Computed values

compound & space group & case & functional & remark & result & expt. \\
\hline
AgCrTe$_2$ & R3m & +2% isotropic strain within the (0001) plane & r²SCAN+rVV10 & - & volume 26 Å^3/atom & - \\
SnSi3CGe3 & Amm2 & - & DFT-PBEsol & - & volume 18 Å^3/atom & - \\
Hf$_4$S$_2$Se$_3$Te$_3$ & P3m1 & - & vdW-DF-cx & - & volume 25 Å^3/atom & - \\
BaCaTi$_2$O$_6$ & Cmcm & - & DFT-PBEsol & doubtful & harmonic average of the effective mass of holes over crystal directions 2.017 m_e & - \\
AlB$_7$N$_8$ & Amm2 & - & rev-vdW-DF2 & - & ΔH$_f$ -1.2 eV/atom & - \\
In$_5$AlP$_6$ & P3m1 & - & DFT-PBE & - & harmonic average of the effective mass of holes over crystal directions 0.151 m_e; Hill shear modulus 33.35 GPa; polycrystalline Young's modulus (Hill) 85.03 GPa; C$_{11}$ 113.9 GPa; C$_{12}$ 40.79 GPa & - \\
Cd$_3$S$_2$Se & P3m1 & - & DFT (LDA) & - & volume 25 Å^3/atom & - \\
Pb2SeTe & R-3m & - & TPSS & - & theoretical E$_g$^dir 0.650 eV & PbSe0.5Te0.5 (alloy, Fm-3m): band gap = 0.3 eV (300 K, optical gap) \\
Li$_2$PbSn & P4/mmm & +3% uniaxial strain parallel to [110] & rVV10 & doubtful: the k-mesh, or the interpolation on it, may be too coarse & density of electronic states g(E) within roughly 0.2 eV on either side of the Fermi level 0.393 states/eV per atom; ⟨v$_F$⟩ 9.901 10⁵ m/s & - \\
GeSiC$_2$ & P-6m2 & +1.5% (0001) biaxial strain, out-of-plane dimension fixed & PBE0@PBE & - & theoretical bandgap 2.6 eV & - \\
Sc$_3$In$_2$AlN$_6$ & Cm & - & revTPSS & doubtful: it includes the strain energy of another functional's geometry & ΔH$_f$ -1.1 eV/atom & - \\
Sb$_2$SeTe$_2$ & - & nanosheet & DFT-PBE & - & mean in-plane stiffness (2D Young's modulus) 62.28 N/m & - \\
LuScTa$_2$O$_8$ & P2 & - & hybrid DFT (HSE06) & doubtful & theoretical E$_g$^dir 1.784 eV & - \\
La$_2$YLuO$_6$ & Pm & -3% uniaxial strain parallel to [100] & DFT-PBE & - & volume 15 Å^3/atom & - \\
InS & - & sheet, +0.75% biaxial strain in its plane & MS2 & - & EA 4.3 eV & - \\
GeSnS$_2$Se$_2$ & - & nanosheet, ε$_{biax}$ = +1.2% in plane & hybrid DFT (HSE06) & - & E$_{vac}$ − E$_{VBM}$ 6.4 eV & - \\